TiSnO3 (R-3): theory against experiment

Band gap. Calculations give 1.54 eV with DFT-r2SCAN, 1.74 eV with DFT-PBE, 2.51 eV with DFT-HSE06, 1.54 eV with DFT (LDA), 1.59 eV with PW91 and 1.57 eV with r²SCAN+U. In the lab it is 1.82 eV (powder, diffuse reflectance).

Lattice constant a. Calculations give 5.14 Å with DFT-PBE. Measurements give 5.075 Å (powder X-ray diffraction).